Crystal	Space group	Functional	Atomic volume [Å3/atom]	observed
trigonal lanthanum rhodium iodide (LaRhI)	P-3m1, no. 164	r2SCAN+rVV10	31.4	-
orthorhombic barium lead zinc oxide (Ba8PbZn15O24)	Fmm2, no. 42	r2SCANh	13.6	-
monoclinic scandium tungsten oxide (ScWO4)	P2/c, no. 13	r2SCAN+U+rVV10	11.3	-
Cu2CdSiTe2S2	C2	DFT (r2SCAN)	23.2	-
Sc3Ni4Ge4	Immm	DFT (r2SCAN)	14.9	-
orthorhombic niobium cobalt boride (NbCoB2)	Pnma, no. 62	DFT-PBEsol	9.4	volume 9.72 Å³/atom (diffraction)
Zr7SnO8Se8	R3	r2SCANh	16.8	-
trigonal silver scandium selenide (AgScSe2)	P-3m1, no. 164	r2SCAN+rVV10	21.4	-
La4CoSn8	Pmm2	DFT (r2SCAN)	28.4	-
FeCo5	Cmmm	DFT (r2SCAN)	11.0	-
orthorhombic intermetallic Sc6MgIr5	Immm, no. 71	DFT (r2SCAN)	17.1	-
β-GaSe	P63/mmc	r2SCAN+D4	24.7	volume 24.24 Å³/atom (diffraction)